DFT results

CoBa₄S₅ (P2₁/c) | r²SCAN | volume per atom: 29.7 Å³ per atom
Al₃Pt₂Si(01-12) surface (R3m) | r²SCAN | surface energy σ: 1.30 J/m²
In₂BaSe₄ (I422) | r²SCAN | volume per atom: 31.9 Å³ per atom
Rh₂Fe₄YLa₂Si₆ (I4/mmm), double counting: fixed, bands: pbesol, kelvin: 600 | PBEsol+DMFT at 600 K with a fixed double counting | relative DMFT spectral weight of the magnetic ions at the poorer gap edge (taken as 0 for no gap or a gap set by a wide band): 0.00 %
Mo₂La₂O₇ (I4₁/a) | r²SCAN+U | volume per atom: 13.6 Å³ per atom [measured: Mo2La2O7 (Pnnm): volume = 13.05 Å³/atom (diffraction)]
TcMn2C (P63/mmc) | r²SCAN | magnetic moment per atom: 0.00 μB/atom
Bi2MoO6 (Cmce), (130) surface | r²SCAN | ionization energy: 6.98 eV
LiI (P6₃mc) | r²SCAN | calculated VBM–CBM gap: 5.06 eV [measured: LiI (P63mc): optical gap = 6.12 eV (film, exciton spectrum)]